## YScInN3, (110) thin film, thickness of about 10 Å, with substitution of the outermost Y by La
DFT-HSE06 results
calculated lowest direct band-gap energy E_dir: 1.313 eV

## orthorhombic Al2SeS (space group Pmn21, no. 31), (100) facet, 9.4 Å thick film
HSE06@PBE results
calculated lowest direct band-gap energy E_dir: 1.977 eV

## trigonal GaAl2N3 (space group P3m1, no. 156), (11-20) facet, 7.8 Å thick film
HSE06@PBE results
calculated lowest direct band-gap energy E_dir: 3.343 eV
lab value: GaAl2N3 (alloy, P63mc): band gap 4.87 eV (film, optical transmittance and reflectance)

## zinc-blende aluminum arsenide (space group F-43m, no. 216), (110) facet, 4.0 Å thick film
DFT-HSE06 results
calculated lowest direct band-gap energy E_dir: 2.981 eV
lab value: bulk AlAs (F-43m): smallest direct gap 3.02 eV (298 K, at zone centre)

## HgZnSeTe (space group R3m), (11-20) surface, 8.8 Å film
DFT-HSE06 results
calculated lowest direct band-gap energy E_dir: 1.764 eV

## mercury selenide, (110) thin film, thickness of about 9 Å, with substitution of the outermost Se by Te
DFT-HSE06 results
calculated lowest direct band-gap energy E_dir: 1.172 eV

## rhombohedral gallium(II) sulfide (space group R-3m, no. 166), two-dimensional crystal, N = 4 layers
r2SCAN+rVV10 results
calculated lowest direct band-gap energy E_dir: 2.103 eV
lab value: GaS (3-layer polytype, R-3m): band gap 2.55 eV (film, room-temperature photoluminescence)

## Ga2Al3P2As3 (space group Imm2), (100) surface, 4.0 Å film
DFT-PBE results
calculated lowest direct band-gap energy E_dir: 1.941 eV